Task: estimate the PBEsol+U result for cubic perovskite BaFeO3 (at 6 GPa).
Answer: calculated band gap 0.00 eV

Task: estimate the DD-PBE0 result for Ga2GeS [I-42d].
Answer: calculated band gap 1.11 eV

Q: What does DFT-r2SCAN give for Cu3Rh [Pmmm]?
A: The calculated band gap is 0.00 eV.

Q: What does DFT-HSE06 give for AlNb2W3 [P4/mmm]?
A: The calculated band gap is 0.00 eV.

Q: What does DFT-HSE06 give for CaHfO3 [R3c]?
A: The calculated band gap is 6.41 eV.

Q: What does GW (G0W0 from HSE06) give for Br2O2SSr4 [C2/m]?
A: The calculated band gap is 4.25 eV.

Q: What does DFT-HSE06 give for BePbSn2Te4 [P2/m]?
A: The calculated band gap is 0.00 eV.

Q: What does DFT-HSE06 give for CuInPd2 [I4/mmm]?
A: The calculated band gap is 0.00 eV.

Q: What does vdW-DF3-opt1 give for SSr [P6_3/mmc]?
A: The calculated band gap is 2.58 eV.
In experiments on SSr (Fm-3m), the band gap is 4.32 eV (an indirect gap, at an unstated temperature).

Task: estimate the DFT-HSE06 result for Ca2YCu3 [P4/mmm] (on the lattice of Ca2YZn3).
Answer: calculated band gap 0.00 eV

Task: estimate the HSEsol result for YCo3B2 [P6/mmm].
Answer: calculated band gap 0.00 eV
In the lab, it shows a band gap of 0 eV (a metal, no gap).

Q: What does DFT-PBEsol give for O2V [P6_3mc]?
A: The calculated band gap is 0.00 eV.
Measurements on O2V (monoclinic M1, P21/c) find an optical gap of 0.6 eV.

Task: estimate the DFT-HSE06 result for LiO [P-6m2].
Answer: calculated band gap 4.17 eV
Experimentally, LiO (P63/mmc) has an optical gap of 3.0 eV (powder, 295 K, UV/Vis diffuse reflectance).

Q: What does DFT (LDA) give for Bi3In4Ni4Sb [P-43m]?
A: The calculated band gap is 0.00 eV.

Task: estimate the DFT-HSE06 result for AsBr6Li2Na [R-3].
Answer: calculated band gap 3.91 eV

Task: estimate the r2SCAN+D3(BJ) result for AlInTe3 [P2_1/m] ([010]–[001] shear strain: +2.4%).
Answer: calculated band gap 0.75 eV